Calculated properties

When tetragonal GaFe7 in I4/mmm, #139 (+1.5% biaxial strain in the (110) plane) is calculated with DFT (r2SCAN) (remark: without LO-TO splitting), the maximum zone-center phonon frequency (no LO-TO splitting) is 302 cm⁻¹.
When YAgS2 in C2 is calculated with DFT (r2SCAN) (remark: without LO-TO splitting), the maximum zone-center phonon frequency (no LO-TO splitting) is 288 cm⁻¹.
We ran DFT (PBEsol) on InPS3Se in P1 (-1.5% uniaxial strain along [001]) (remark: without LO-TO splitting) and found that its maximum zone-center phonon frequency (no LO-TO splitting) is 538 cm⁻¹.
When chalcopyrite AgGaS2 in I-42d (-1.5% biaxial strain in the (110) plane) is calculated with PET-OMat-S (machine-learned potential) (remark: without LO-TO splitting), the maximum zone-center phonon frequency (no LO-TO splitting) is 344 cm⁻¹. Experimentally, unstrained AgGaS2 (I-42d) has a highest zone-centre phonon of 368 cm⁻¹ (a transverse E mode).
We ran DFT (PBEsol) on orthorhombic V5Sc in Cmmm, #65 (remark: without LO-TO splitting) and found that its maximum zone-center phonon frequency (no LO-TO splitting) is 273 cm⁻¹.
When cubic Al3Co5 in Im-3m, #229 is calculated with EAM (force field) (remark: without LO-TO splitting), the maximum zone-center phonon frequency (no LO-TO splitting) is 377 cm⁻¹.
When monoclinic VOCl2Br in C2/m, #12 is calculated with PET-OMAD-S+D3(BJ) (machine-learned potential) (remark: without LO-TO splitting), the maximum zone-center phonon frequency (no LO-TO splitting) is 417 cm⁻¹.
We ran DFT (PBEsol) on cubic YBa2SbO6 in Fm-3m, #225 (on the lattice of Ba2ScSbO6) (remark: without LO-TO splitting) and found that its maximum zone-center phonon frequency (no LO-TO splitting) is 851 cm⁻¹.
When MgCO3 in P321 (+1% uniaxial strain along [0001]) is calculated with DFT (PBEsol) (remark: without LO-TO splitting), the maximum zone-center phonon frequency (no LO-TO splitting) is 1454 cm⁻¹. Experimentally, unstrained MgCO3 (R-3c) has a highest zone-centre phonon of 1446 cm⁻¹ (single crystal, Raman).
When tetragonal Zn3AuIr2 in P4/mmm, #123 is calculated with hybrid DFT (HSE06) (remark: without LO-TO splitting), the maximum zone-center phonon frequency (no LO-TO splitting) is 227 cm⁻¹.
When orthorhombic ordered Mo0.25W0.75 in Immm, #71 (+2% biaxial strain in the (010) plane) is calculated with DFT (r2SCAN) (remark: without LO-TO splitting), the maximum zone-center phonon frequency (no LO-TO splitting) is 243 cm⁻¹.
We ran MACE-MPA-0 (machine-learned potential) on hexagonal CuHf4GeN2 in P-6m2, #187 (remark: without LO-TO splitting) and found that its maximum zone-center phonon frequency (no LO-TO splitting) is 336 cm⁻¹.
When cubic AgNa3F3Br in Pm-3m, #221 is calculated with DFT (PBEsol) (remark: without LO-TO splitting), the maximum zone-center phonon frequency (no LO-TO splitting) is 354 cm⁻¹.
We ran DFT (PBEsol) on rhombohedral MoV2TaO6 in R3, #146 (at 5 GPa) (remark: doubtful: it relaxed to a cell whose proportions differ from the given one's by over 8%; without LO-TO splitting) and found that its maximum zone-center phonon frequency (no LO-TO splitting) is 672 cm⁻¹.
We ran DFT (r2SCAN) on orthorhombic PbZr3 in Cmcm, #63 (remark: without LO-TO splitting) and found that its maximum zone-center phonon frequency (no LO-TO splitting) is 197 cm⁻¹.
We ran PET-MAD-S 1.6 (machine-learned potential) on Ca2GaGe in Amm2 (remark: without LO-TO splitting) and found that its maximum zone-center phonon frequency (no LO-TO splitting) is 210 cm⁻¹.
When rhombohedral ordered SnSe0.25Te0.75 in R-3m, #166 is calculated with DFT (PBEsol) (remark: without LO-TO splitting), the maximum zone-center phonon frequency (no LO-TO splitting) is 141 cm⁻¹.
We ran hybrid DFT (HSE06) on tetragonal Ga2FeTe4 in P-42m, #111 (remark: not the ground state; without LO-TO splitting) and found that its maximum zone-center phonon frequency (no LO-TO splitting) is 232 cm⁻¹.
When tetragonal LiNaSeO4 in I-4, #82 is calculated with SevenNet-l3i5 (machine-learned potential) (remark: without LO-TO splitting), the maximum zone-center phonon frequency (no LO-TO splitting) is 819 cm⁻¹.
We ran rVV10 on rhombohedral TaSe2 (tantalum(IV) selenide) in R-3m, #166 (-0.75% uniaxial strain along [11-20]) (remark: without LO-TO splitting) and found that its maximum zone-center phonon frequency (no LO-TO splitting) is 252 cm⁻¹.
When tetragonal AgGeP2 in I-42d, #122 is calculated with DFT (PBEsol) (remark: without LO-TO splitting), the maximum zone-center phonon frequency (no LO-TO splitting) is 354 cm⁻¹.
When MgSc2O4 in Cmcm is calculated with DFT (PBEsol) (remark: without LO-TO splitting), the maximum zone-center phonon frequency (no LO-TO splitting) is 665 cm⁻¹.
We ran PET-OMat-S (machine-learned potential) on cubic Au3HfS4 in P-43m, #215 (remark: without LO-TO splitting) and found that its maximum zone-center phonon frequency (no LO-TO splitting) is 349 cm⁻¹.
We ran DFT (PBEsol) on orthorhombic ordered Ga0.25In0.75Sb0.75As0.25 in Pmm2, #25 (remark: without LO-TO splitting) and found that its maximum zone-center phonon frequency (no LO-TO splitting) is 214 cm⁻¹.
When cubic MnAl (manganese aluminum) in Pm-3m, #221 (+0.8% biaxial strain in the (110) plane) is calculated with DFT (PBEsol) (remark: without LO-TO splitting), the maximum zone-center phonon frequency (no LO-TO splitting) is 351 cm⁻¹.
When In2Al2PSb3 in P3m1 (on the lattice of In2Ga2PSb3) is calculated with DFT (PBEsol) (remark: without LO-TO splitting), the maximum zone-center phonon frequency (no LO-TO splitting) is 408 cm⁻¹.
We ran DFT (PBEsol) on monoclinic OsCs2O2F4 in C2/m, #12 (-1.2% uniaxial strain along [001]) (remark: without LO-TO splitting) and found that its maximum zone-center phonon frequency (no LO-TO splitting) is 928 cm⁻¹.
When orthorhombic TaCa2KO5 in Immm, #71 is calculated with r²SCAN+D3(BJ)-ATM (remark: without LO-TO splitting), the maximum zone-center phonon frequency (no LO-TO splitting) is 750 cm⁻¹.
We ran MACE-MPA-0 (machine-learned potential) on tetragonal Sc2N in I41/amd, #141 (remark: without LO-TO splitting) and found that its maximum zone-center phonon frequency (no LO-TO splitting) is 443 cm⁻¹.
When orthorhombic GaIr2YCa in Imm2, #44 is calculated with DFT (PBEsol) (remark: without LO-TO splitting), the maximum zone-center phonon frequency (no LO-TO splitting) is 233 cm⁻¹.
We ran MACE-MPA-0 (machine-learned potential) on LaY2O4I in P4/mmm (on the lattice of LaSb2O4I) (remark: without LO-TO splitting) and found that its maximum zone-center phonon frequency (no LO-TO splitting) is 532 cm⁻¹.
When LaZrPO6 in P312 is calculated with DFT (PBEsol) (remark: without LO-TO splitting), the maximum zone-center phonon frequency (no LO-TO splitting) is 726 cm⁻¹.